Calculated properties

face-centered cubic Ag, substitutional zinc impurity, site fraction 1/27; PET-OMat-S (machine-learned potential); substitution energy E_sub: -0.2 eV
WMoB (space group P3m1), neutral tungsten-on-molybdenum antisite, 27-atom host supercell; r²SCAN; density of electronic states g(E) within roughly 0.4 eV on either side of the Fermi level: 0.372 states/eV per atom
Pt2NiCd (space group C2/m), (010) surface, 5.5 Å film; r²SCAN (remark: doubtful: it includes the strain energy of another functional's geometry); surface energy per unit area: 1.7 J m⁻²
Na (space group P63/mmc), (0001) surface, 9.3 Å film; RPBE; calculated bandgap energy: 0.0 eV [experimental value: bulk Na (bcc, Im-3m): band gap 0 eV (a metal, no gap)]
zinc-blende SiGe (space group F-43m), (110) surface, 7.8 Å film, hydrogen-capped; r²SCAN; conduction band minimum below the vacuum level: 3.2 eV
PtPd2NiSi2 (space group P-4m2), Au substituting for Pt, 1 in 4; PET-OMat-S (machine-learned potential); substitution energy E_sub: 1.3 eV
In2AlAs3 (100) (space group I-4m2), 6.3 Å thick film; GGA-PBEsol; ionization potential: 5.0 eV
GeSi2N4 (space group Pm), neutral vacant nitrogen site (site 8 of 8), relative to the pure elements, supercell of 28 atoms; LDA (remark: doubtful: it includes the strain energy of another functional's geometry); defect formation enthalpy ΔH_f: 6.2 eV
NiCoPd (space group P3m1), (11-20) surface, 6.6 Å film; MACE-MPA-0 (machine-learned potential); surface energy per unit area: 1.8 J m⁻²
Mo2P2O (space group R-3m), (0001) surface, 12.4 Å film; r²SCAN; density of electronic states g(E) within roughly 0.2 eV on either side of the Fermi level: 0.759 states/eV per atom
TaNbN2 (110) (space group Cmc21), 12.3 Å thick film; r²SCAN; ⟨d_NN⟩: 2.151 angstrom; slab thickness between the outermost nuclei: 11.25 angstrom; minimum nearest-neighbour distance: 1.983 angstrom
ScZn2Te3H (11-20) (space group P-6m2), 9.7 Å thick film; GGA-PBEsol; slab thickness between the outermost nuclei: 9.532 angstrom; minimum nearest-neighbour distance: 1.935 angstrom
Sb2S3 (space group R-3m), isolated sheet, 2-layer stack; PBE+D3(BJ); calculated bandgap energy: 0.5 eV [experimental value: bulk Sb2S3 (orthorhombic layered stibnite, Pnma): band gap 1.73 eV (single crystal, UV-visible absorption)]
Cu3Sn (space group P63/mmc); LDA; density of electronic states g(E) within roughly 0.4 eV on either side of the Fermi level: 0.256 states/eV per atom
PbAs2O6 (space group P-31m); LDA; calculated bandgap energy: 2.1 eV
MgSn3O4 (space group Pmm2); MACE-MPA-0+D3(BJ) (machine-learned potential); G_H: 14.89 GPa; VRH-averaged elastic modulus E: 40.36 GPa; Poisson's ratio ν_H in the Hill approximation: 0.356